Simulation summary

- h-MgO: r2SCAN+rVV10 volume per atom 10.9 Å3/atom; vs expt.: MgO (Fm-3m): volume = 9.44 Å³/atom (diffraction)
- CoF₄Sn (P1̄): r2SCAN+U+rVV10 volume per atom 14.2 Å3/atom
- Mo₃N₁₅Sc₂Ti₇ (C2/m), no spin: r2SCAN meta-GGA volume per atom 10.1 Å3/atom
- LaBi3O6 (P1): r2SCAN+rVV10 volume per atom 17.4 Å3/atom
- H₆IrLiMg (P4̄3m): r2SCAN meta-GGA volume per atom 8.1 Å3/atom
- CrCu₁₃Ge₃S₁₆ (P4̄3n): r2SCAN meta-GGA volume per atom 17.6 Å3/atom; vs expt.: volume = 17.80 Å³/atom (293 K, diffraction)
- MgC (P21/m): r2SCAN+rVV10 volume per atom 15.2 Å3/atom
- Ba₂BiCoO₅ (P2₁/c): r2SCAN+U volume per atom 16.6 Å3/atom
- CrMn₂S₆Sb (Cc): r2SCAN+rVV10 volume per atom 20.3 Å3/atom
- OS₃V₂ (P2₁/m): r2SCAN+rVV10 volume per atom 16.8 Å3/atom
- O₂PdTi (I4̄): r2SCAN+U volume per atom 11.3 Å3/atom
- AgLaMgSe₃ (C2/m): r2SCAN+rVV10 volume per atom 23.6 Å3/atom